Simulation summary

monoclinic Hf2Sn2S7Se (space group Cm) by SevenNet-0 (machine-learned potential) -> atomic volume 24.1 Å³/atom
cubic VCoSi (space group F-43m) by GGA-PBE -> atomic volume 13.3 Å³/atom [expt.: VCoSi (Pnma): volume 12.23 Å³/atom (293 K, diffraction)]